Calculated properties

| crystal | space group | system | theory | remark | result | experiment |
|---|---|---|---|---|---|---|
| Zr2Mo3Ir | R-3m | - | optB88-vdW | - | electronic density of states near the Fermi level (within about 0.2 eV) 0.800 states/eV per atom | - |
| silicon carbide | Imm2 | under 8 GPa pressure | r2SCAN | without LO-TO splitting | highest Γ-point phonon frequency 938 1/cm | SiC (3-layer polytype, F-43m) at ambient pressure: highest zone-centre phonon = 795 cm⁻¹ (Raman) |